Calculated properties

crystal	symmetry	case	method	remark	highest phonon wavenumber at q = 0 (without LO–TO splitting) [1/cm]	measured
TlCu₃O₂	P2, No. 3	-	DFT (r2SCAN)	without LO-TO splitting	732	-
MgCdTe₂	Pmn2₁, No. 31	-	DFT (PBEsol)	without LO-TO splitting	253	-
Mg₂Sc₆N	Fm-3m, No. 225	-	hybrid DFT (HSE06)	without LO-TO splitting	399	-
Sc₃ZrSn₂	P-4m2, No. 115	-	PET-MAD-S 1.6 (machine-learned potential)	without LO-TO splitting	245	-
AgCu₂AsO₄	Pmn2₁, No. 31	-	DFT (PBEsol)	without LO-TO splitting	762	-
NbBTe	R-3m, No. 166	-	r2SCAN+D3(BJ)	without LO-TO splitting	594	-
Ba2Ca2As2O	I4/mmm	-	MACE-MPA-0 (machine-learned potential)	without LO-TO splitting	305	-
VNbN₂	Pmm2, No. 25	-	PET-MAD-S 1.6 (machine-learned potential)	without LO-TO splitting	643	-
CaLiAuAl	Cmc2₁, No. 36	-	DFT (PBEsol)	without LO-TO splitting	371	-
NiTaF₆	Fm-3m, No. 225	-	DFT (r2SCAN)	doubtful: the run may have ended in a false, metastable or unconverged electronic or spin state; without LO-TO splitting	772	-
CsWBr6	R-3m	+4.5% biaxial strain in the (0001) plane	hybrid DFT (HSE06)	without LO-TO splitting	230	-
RhBiSe	P2₁3, No. 198	P = 10 GPa	DFT (PBEsol)	without LO-TO splitting	261	-
Ba₂SrO₃	Immm, No. 71	-1.5% axial strain in the [010] direction	DFT (r2SCAN)	without LO-TO splitting	322	-
Sc₂MgO₄	R3m, No. 160	-	DFT (r2SCAN)	without LO-TO splitting	664	-
BeCdGeS3O	P1	-2% biaxial strain in the (010) plane	DFT (PBEsol)	without LO-TO splitting	814	-
Sn₂GeSe₆	R-3, No. 148	-	DFT-LDA	without LO-TO splitting	260	-
FeCoAl2	Fm-3m	at 5 GPa	PET-OMAD-S (machine-learned potential)	without LO-TO splitting	379	-
ZrWC	P-62m	-	PET-OMat-S (machine-learned potential)	without LO-TO splitting	422	-
LiI	P-3m1, No. 164	-	vdW-DF3-opt1	without LO-TO splitting	296	LiI (Fm-3m): highest zone-centre phonon 144 cm⁻¹ (film, far-infrared transmission)
KNaTa2O6	Fm-3m	-4.5% biaxial strain in the (001) plane	DFT (PBEsol)	without LO-TO splitting	1113	-
T′-phase La₂CuO₄	-	-2.25% biaxial strain parallel to (100), zero out-of-plane strain	HISS	without LO-TO splitting	544	unstrained La2CuO4 (Cmce): highest zone-centre phonon 684 cm⁻¹ (10 K, infrared reflectance with Kramers-Kronig analysis)
half-Heusler TiPtGe	-	(001) biaxial strain, ε = -1.6%	PET-OMat-S (machine-learned potential)	without LO-TO splitting	242	-
GeSb2Se4	R-3m	-	r2SCAN+rVV10	without LO-TO splitting	210	-
ReO3-type CaZrF₆	-	(001) biaxial strain, ε = +0.8%	DFT (r2SCAN)	without LO-TO splitting	619	unstrained CaZrF6 (Fm-3m): highest zone-centre phonon 637 cm⁻¹ (powder, 295 K, micro-Raman)
Al3As2Bi	Imm2	-	DFT (r2SCAN)	without LO-TO splitting	353	-
BaCdPt2Al	I-4m2	on the lattice of BaCdPt2In	hybrid DFT (HSE06)	without LO-TO splitting	188	-
wurtzite InSb	P63mc	-	PET-OMAD-S (machine-learned potential)	without LO-TO splitting	174	InSb (zincblende, F-43m): highest zone-centre phonon 179.6 cm⁻¹ (300 K, polarized micro-Raman)
TaWSe3Te	P3m1	+1.5% shear strain between [0001] and [1-100]	r2SCAN+D3(BJ)	without LO-TO splitting	294	-
ZnHgSe₂	P3m1, No. 156	-	DFT (PBEsol)	without LO-TO splitting	220	-
Cs₄TlI₄Cl	I4, No. 79	-1.6% axial strain in the [100] direction	DFT (PBEsol)	without LO-TO splitting	110	-
hexagonal GeSb₄Te₇	P-3m1, No. 164	+0.75% axial strain in the [11-20] direction	r2SCAN+rVV10	without LO-TO splitting	174	-
Pt₂NiCuAl₂	R3m, No. 160	strained +2.25% in shear between [1-100] and [11-20]	DFT (PBEsol)	without LO-TO splitting	328	-